In3GaSe2S2 in P3m1, P substituting for S (site 2 of 2), 1 in 8; PBE0; computed width of the largest electronic gap close to EF 0.885 eV; computed energy separation between the highest filled and lowest empty states 0.000 eV
LiAgTa₂O₆ in R3; PBE+rVV10L; computed width of the largest electronic gap close to EF 2.438 eV; computed energy separation between the highest filled and lowest empty states 2.438 eV
WMoSeTe₃ in P3m1, substitutional arsenic on the tellurium site (AsTe) (site 2 of 3), 1 in 12; rev-vdW-DF2 (remark: doubtful); computed width of the largest electronic gap close to EF 0.472 eV
CuGaW₂O₈ in P2; PBE; computed width of the largest electronic gap close to EF 0.559 eV; computed energy separation between the highest filled and lowest empty states 0.559 eV
ZnV₂O₆ in C2, neutral oxygen vacancy (Vac_O) (site 2 of 3), 36-atom cell; HSEsol (remark: doubtful); computed width of the largest electronic gap close to EF 1.402 eV; vs experimental value: undoped ZnV2O6 (C2/m): band gap 2.09 eV (powder, diffuse reflectance)
WO₃ in Cmcm, substitutional niobium on the tungsten site (NbW), 12.5% Nb; PBEsol; computed width of the largest electronic gap close to EF 1.302 eV; computed energy separation between the highest filled and lowest empty states 0.000 eV; vs experimental value: undoped WO3 (monoclinic, P21/c): band gap 2.8 eV
Hf3Si3N8 in R3, neutral Si-on-Hf antisite, 28-atom cell; PBEsol; computed width of the largest electronic gap close to EF 2.425 eV; computed energy separation between the highest filled and lowest empty states 2.425 eV
Be₃ZnO₄ in I4̄2m, substitutional aluminum on the beryllium site (AlBe) (site 1 of 2), under +0.5% of biaxial strain in the (001) plane, 1 in 15; r2SCAN; computed width of the largest electronic gap close to EF 4.689 eV; computed energy separation between the highest filled and lowest empty states 0.000 eV
InGaN2 in P3m1; HSE06+D3(BJ); computed width of the largest electronic gap close to EF 1.329 eV; computed energy separation between the highest filled and lowest empty states 1.329 eV; vs experimental value: In0.5Ga0.5N (alloy, wurtzite, P63mc): band gap 1.75 eV (film, 295 K, optical absorption)
WSe2, sheet; HSE06; computed width of the largest electronic gap close to EF 2.255 eV; computed energy separation between the highest filled and lowest empty states 2.255 eV
In₂SeS in P3m1; HSE06@PBE; computed width of the largest electronic gap close to EF 1.161 eV; computed energy separation between the highest filled and lowest empty states 1.161 eV
BiTeI in P6₃mc, substitutional selenium on the iodine site (SeI), 1 in 8; HSE06; computed width of the largest electronic gap close to EF 1.326 eV; computed energy separation between the highest filled and lowest empty states 0.000 eV; net spin magnetization integrated over the cell 1 μB; largest atomic spin magnetic moment 0.238 μB; vs experimental value: undoped BiTeI (trigonal polar layered, P3m1): band gap 0.36 eV (optical spectroscopy)
Li₃PO₄ in P4̄3n, substitutional lead on the lithium site (PbLi), 1 in 12; HSE06@PBE; computed width of the largest electronic gap close to EF 3.618 eV; computed energy separation between the highest filled and lowest empty states 1.896 eV; net spin magnetization integrated over the cell 1 μB; largest atomic spin magnetic moment 0.232 μB; vs experimental value: undoped Li3PO4 (γ, Pnma): band gap 8.0 eV (single crystal)
Mo₂SSeTe₂ in P3m1; HSE06; computed width of the largest electronic gap close to EF 0.318 eV; computed energy separation between the highest filled and lowest empty states 0.318 eV
InGa2As3 in Pm; HSE06; computed width of the largest electronic gap close to EF 0.812 eV; computed energy separation between the highest filled and lowest empty states 0.812 eV
O3-type NaCrO₂, substitutional fluorine on the oxygen site (FO), 1 in 14; HSE06 (remark: not the ground state); computed width of the largest electronic gap close to EF 2.675 eV; computed energy separation between the highest filled and lowest empty states 0.912 eV; net spin magnetization integrated over the cell 22 μB; largest atomic spin magnetic moment 3.156 μB
Cd₃SSeTe in P3m1, neutral tellurium antisite on the selenium site (TeSe) (site 2 of 2), 36-atom cell; HSEsol; computed width of the largest electronic gap close to EF 0.680 eV; computed energy separation between the highest filled and lowest empty states 0.680 eV
K2PdCl4 in P4/mmm, neutral Pd vacancy, under +0.75% of biaxial strain in the (001) plane, 28-atom cell; r2SCAN; computed width of the largest electronic gap close to EF 2.658 eV; computed energy separation between the highest filled and lowest empty states 0.000 eV; vs experimental value: undoped K2PdCl4 (P4/mmm): optical gap 1.83 eV (single crystal, 8 K, optical absorption)
AlIn₃N₄ in P4̄3m, substitutional iron on the aluminum site (FeAl), 1 in 4; r2SCAN+rVV10; computed width of the largest electronic gap close to EF 0.354 eV; computed energy separation between the highest filled and lowest empty states 0.354 eV
SnSi4C5 in Cm, B substituting for C (site 3 of 5), 1 in 15; PBE0; computed width of the largest electronic gap close to EF 0.730 eV; computed energy separation between the highest filled and lowest empty states 0.000 eV
wurtzite InP in P63mc, Pb substituting for In, 1 in 18; HSE06 (remark: doubtful: the step to a band edge, which was taken from another method's bands, may not hold here); computed width of the largest electronic gap close to EF 0.534 eV; computed energy separation between the highest filled and lowest empty states 0.000 eV; vs experimental value: InP (P63mc): band gap 1.42 eV (nanostructure, 300 K, photoluminescence)
WSSe, substitutional bismuth on the selenium site (BiSe) in a sheet, 14.3% Bi; HSE06; computed width of the largest electronic gap close to EF 1.544 eV; computed energy separation between the highest filled and lowest empty states 0.375 eV; net spin magnetization integrated over the cell 1 μB; largest atomic spin magnetic moment 0.205 μB
1T-HfS₂ in P3̄m1, neutral native hafnium interstitial (Hfᵢ), under -3% of biaxial strain in the (0001) plane, 27-atom cell; PBE+D3(BJ); computed width of the largest electronic gap close to EF 0.320 eV; computed energy separation between the highest filled and lowest empty states 0.000 eV; vs experimental value: undoped HfS2 (1T octahedral layered, P-3m1): band gap 1.96 eV
YNbO₄ in P2/c; HSE06@PBE; computed width of the largest electronic gap close to EF 5.402 eV; computed energy separation between the highest filled and lowest empty states 5.402 eV; vs experimental value: YNbO4 (monoclinic fergusonite, C2/c): band gap 4.55 eV (powder, UV-vis diffuse reflectance)
Sc₃Zn₂InO₈ in Cm, substitutional titanium on the scandium site (TiSc) (site 3 of 3), 1 in 6; r2SCAN; computed width of the largest electronic gap close to EF 2.890 eV; computed energy separation between the highest filled and lowest empty states 0.000 eV
NaLiNb2O6 in R3; HSE06@PBE; computed width of the largest electronic gap close to EF 5.130 eV; computed energy separation between the highest filled and lowest empty states 5.130 eV
SnGeSi₂O₈ in Imm2, neutral oxygen vacancy (VO) (site 3 of 4), 36-atom cell; HSE06@PBE; computed width of the largest electronic gap close to EF 3.192 eV; computed energy separation between the highest filled and lowest empty states 3.192 eV
Cd₆S₅Se in P3m1, neutral sulfur vacancy (VS) (site 2 of 5), 36-atom cell; r2SCAN+D4; computed width of the largest electronic gap close to EF 1.398 eV; computed energy separation between the highest filled and lowest empty states 1.398 eV
Y2ScAlO6 in R3; PBEsol; computed width of the largest electronic gap close to EF 4.705 eV; computed energy separation between the highest filled and lowest empty states 4.705 eV
CdZnSSe in P3m1, neutral selenium vacancy (VSe), 36-atom cell; revPBE; computed width of the largest electronic gap close to EF 1.750 eV; computed energy separation between the highest filled and lowest empty states 1.750 eV; vs experimental value: Cd0.5Zn0.5S0.5Se0.5 (wurtzite, P63mc): band gap 2.43 eV (film, 300 K, optical transmission)
SnSiO₄ in Cmmm, neutral oxygen vacancy (VO) (4-fold site), 24-atom cell; PBEsol (remark: doubtful: a label or description may not fit the structure that was computed); computed width of the largest electronic gap close to EF 2.251 eV; computed energy separation between the highest filled and lowest empty states 2.251 eV
GaAlN2 in C222, neutral Ga-on-Al antisite, under -0.5% of biaxial strain in the (110) plane ({100} on the underlying cubic axes), 32-atom cell; PBE+D3; computed width of the largest electronic gap close to EF 2.653 eV; computed energy separation between the highest filled and lowest empty states 2.653 eV